| formula | symmetry | case | functional | E_form [eV per atom] | experimental value |
|---|---|---|---|---|---|
| hexagonal erbium disilicide | - | - | PBE+D3 | -0.57 | - |
| BaHgS2 | Pmc2_1 | - | r²SCAN, corrected for spin-orbit coupling | -1.40 | - |
| Heusler Ru2TiSi | - | - | PBE+D3 | -0.95 | - |
| O'3-sodium nickel oxide | C2/m | - | r²SCAN+D3 | -1.44 | - |
| α-beryllium hydride | - | on the r2SCAN structure | RPA | -0.13 | BeH2 (phase not stated): formation enthalpy = -4.6 kcal/mol (298.15 K) |
| B2 ScAl | Pm-3m | - | RPBE | -0.43 | - |
| stannite Cu2CdSnSe4 | I-42m | - | DFT (PBE) | -0.37 | - |
| FeB-type YPt | - | - | BEEF-vdW | -1.27 | formation enthalpy = -208 kJ/mol, or -1.078 eV/atom (powder, direct synthesis calorimetry at 1473 K) |
| Cr3B4 | Immm | - | HSE06+D3 | -0.28 | formation enthalpy = -281.2 kJ/mol (orthorhombic, 298 K) |
| iron pyrite (FeS2) | - | - | DFT (LDA) | -0.78 | formation enthalpy = -178.2 kJ/mol |
| orthorhombic lithium thiogallate | - | - | DFT (PBE) | -1.04 | - |
| Rh2Si | Pnma | - | vdW-DF2 | -0.48 | - |